Calculated properties

compound, symmetry, case, functional, remark, result, experiment
Pd5Au2O8, Cc, no spin, r²SCAN, -, density 8.83 g/cm³; cohesive energy (E_coh) 3.74 eV/atom; D(E_F) 0.094 per eV per atom, -
Bi2Nb3Te5, R3m, -, Boltzmann equation in r2SCAN+rVV10, -, "fractional contribution of intermode tunnelling to κ_ph at T = 300 K from the phonon Boltzmann equation in r2SCAN 1.88 %; κ_L,max/κ_L,min at 300 K (r2SCAN, BTE) 1.02; lattice thermal conductivity along the least conductive direction at 300 K (BTE, r2SCAN) 6.61 W/m-K; mean fractional phonon linewidth at T = 300 K from r²SCAN Boltzmann transport calculations 0.56 %; orientation-averaged phonon thermal conductivity at 300 K from r²SCAN Boltzmann transport calculations 6.66 W/m-K", -
VCrCsO3F3, Pnma, -, r2SCAN+U, -, shear modulus G 44 GPa; E 111 GPa, -
Ga2SbAs, Pmn21, start: HSE06, G0W0@HSE06 (with r2SCAN's spin-orbit coupling added), -, "min. E_g^dir (G0W0+SOC, HSE06 start) 0.82 eV; smallest vertical gap relative to the band gap E_g, both from HSE06-based G₀W₀ with spin-orbit effects included 0.00 eV", -
LaScPd2BiSb, P-4m2, "temperature: 300, bands: hse06, doping: 20", "Boltzmann transport at a constant relaxation time (r2SCAN's bands fitted to HSE06's, with spin-orbit coupling)", -, "Seebeck coefficient at 300 K and a hole concentration of 10²⁰ cm⁻³ in the constant relaxation time approximation 64 μV K⁻¹; p-type conductivity mass at 300 K and a doping level of 10²⁰ cm⁻³ 0.34 m₀; N_v*K* for holes (p = 10²⁰ cm⁻³, T = 300 K) 1.7; power factor S²σ at optimal hole doping at 300 K for a relaxation time of 10 fs 3.6 μW/(cm K²); best-axis power factor S²σ at optimal hole doping at 300 K for a relaxation time of 10 fs 3.7 μW/(cm K²); p-type power factor anisotropy at 300 K (best-axis peak over worst-axis value at the same doping) 1.0", -
InAu2Ag3, Pmmm, -, r²SCAN, -, "RMS Fermi velocity v_F,rms 12.98 10⁵ m/s; a-axis plasma energy ħω_p 7.88 eV; Drude plasma frequency for E ∥ b 8.13 eV; ħω_p,c 7.20 eV", -
Ge2Te3, R-3m, -, GGA-PBEsol, -, shear modulus G 8 GPa; E 23 GPa, -
NbMg2O2F3, Pnma, -, HSE, -, computed band gap E_g 0.7 eV, -
Sn5Ba9Br16, Pmn21, -, r²SCAN, -, density 5.05 g/cm³; energy above the lowest-energy combination of other phases 30 meV atom⁻¹; cohesive energy (E_coh) 3.94 eV/atom; D(E_F) 0.11 per eV per atom, -
W6ZrLi8N12, P-31m, temperature: 300, "Boltzmann equation in PET-MAD, on a structure that the potential relaxed and DFT didn't", -, "average lattice thermal conductivity at 300 K from the Boltzmann transport equation with a machine-learned potential 32.32 W/m-K; lattice thermal conductivity along the most conductive direction at 300 K from the Boltzmann transport equation with a machine-learned potential 45.88 W/m-K; phonon thermal conductivity κ_ph in the direction where it is lowest, from the Boltzmann equation with an ML potential at 300 K 5.18 W/m-K; κ_L,max/κ_L,min at 300 K (MLIP, BTE) 8.85; average lattice thermal conductivity without isotope scattering at 300 K from the Boltzmann transport equation with a machine-learned interatomic potential 34.26 W/m-K; mean ratio of phonon linewidth to phonon frequency at 300 K from the Boltzmann equation with MLIP force constants 0.47 %", -
AlTb2, I4/mcm, -, GGA-PBEsol, -, heat of formation -0.2 eV/atom, -
Mo4Ba3O12, Im-3m, -, r2SCAN+rVV10, -, heat of formation -2.6 eV/atom, -
In4O11N2, C2/c, -, r2SCAN+rVV10, -, density 4.75 g/cm³; energy above the lowest-energy combination of other phases 82 meV atom⁻¹; cohesive energy (E_coh) 4.18 eV/atom, -
Be5Si2N6, Cm, -, HSE, -, net magnetization 0.0 Bohr magnetons per atom, -
VCu2Te2, I-42d, -, HSE06+D3, -, density 6.93 g/cm³; energy above the lowest-energy combination of other phases 123 meV atom⁻¹, -
GaInTi4ZrC3, R3m, -, r²SCAN, -, density 5.88 g/cm³; energy above the lowest-energy combination of other phases 38 meV atom⁻¹; cohesive energy (E_coh) 6.10 eV/atom; D(E_F) 0.27 per eV per atom, -
In2Te3Se2, Cm, -, "an independent-particle absorption spectrum (r2SCAN+rVV10, shifted to HSE06's gap)", -, computed absorption onset offset E_onset − E_g 0.16 eV; Δn(589 nm) 1.579; real part of the complex refractive index at 589 nm 4.44, -
Sn3Ti8Sr4BaO24, Pmm2, -, r²SCAN, -, computed band gap E_g 1.8 eV, -
AlSi2, I41/amd, (112) slab, r²SCAN, -, γ_surf 0.8 J m⁻², -
Tl2GeTe3, Pnma, -, r²SCAN, -, density 7.06 g/cm³; energy above the lowest-energy combination of other phases -9 meV atom⁻¹; cohesive energy (E_coh) 2.74 eV/atom, "Tl2GeTe3 (orthorhombic): density = 7.61 g/cm³ (single crystal, calculated from lattice parameters, X-ray)"
AgGaSiTe4, I-4, temperature: 300, r2SCAN+rVV10, -, "lattice contribution to the thermal conductivity at 300 K, maximized over direction (Boltzmann equation, r2SCAN functional) 2.93 W/m-K; directionally averaged lattice thermal conductivity κ_l at 300 K for a monoisotopic composition (Peierls–Boltzmann equation, r2SCAN) 2.54 W/m-K; four-phonon scattering fraction for heat-carrying modes at 300 K from the Boltzmann transport equation with r2SCAN 13.2 %; Λ at κ_cum/κ_L = 0.5 (r2SCAN phonon BTE, 300 K) 68.2 nm; κ_lat along the a axis at 300 K from the phonon Boltzmann equation in r2SCAN 2.30 W/m-K; lattice thermal conductivity along the b axis at 300 K (BTE, r2SCAN) 2.30 W/m-K", -
Sc2O3, R-3c, -, r²SCAN, -, shear modulus G 89 GPa; E 231 GPa, "Sc2O3 (Ia-3): shear modulus = 90.5 GPa (on a polycrystal), Young's modulus = 241.24 GPa (ceramic, transparent, low porosity)"
ScMg2AsSe2, P3m1, (01-12) slab, r2SCAN+rVV10, -, γ_surf 0.6 J m⁻², -
Cd7MgTe8, F-43m, -, "at 0 K, r2SCAN+rVV10", -, maximum r_ij^S 5.86 pm/V; maximum clamped electro-optic figure of merit n³r 110.4 pm/V; maximum ratio of clamped n³r to the dielectric constant in the field direction 11.10 pm/V, -
AlB2-type TiB2, P6/mmm, -, r²SCAN, -, "ρ_el-ph (T = 300 K, lowest-resistivity direction) 6.21 micro-ohm cm", -
CoMg2H6, Fm-3m, -, r²SCAN, -, "lowest principal plasma energy 3.32 eV; plasma frequency anisotropy ω_p,mid/ω_p,max along the principal axes 1; solar absorptance of a flat surface 58 %; visible light transmission (VLT) at 200 nm film thickness 8 %; −Re(ε)/Im(ε) at a wavelength of 555 nm 0.00; power reflection coefficient at 555 nm 9 %", -
BiTeI, F-43m, (100) slab, r2SCAN+rVV10, -, ionisation energy 5.5 eV, -
Zr3B4N, R-3m, (01-15) slab, r²SCAN, -, γ_surf 2.7 J m⁻², -
CrLa3S6, Pnnm, (100) slab, r²SCAN, may be polar, γ_surf 0.9 J m⁻², -
MgSc4B4ON2, P-3m1, -, r²SCAN, -, density 3.82 g/cm³; energy above the lowest-energy combination of other phases 120 meV atom⁻¹; cohesive energy (E_coh) 6.14 eV/atom; D(E_F) 0.18 per eV per atom, -
monazite-type VCeO4, -, -, r2SCAN+U, -, cell volume per atom 14 Å³/atom, volume = 13.61 Å³/atom (diffraction)
AuCuZr2Hf2, P4/mmm, -, r²SCAN, -, density 11.17 g/cm³; energy above the lowest-energy combination of other phases 5 meV atom⁻¹; cohesive energy (E_coh) 5.54 eV/atom; D(E_F) 0.54 per eV per atom, -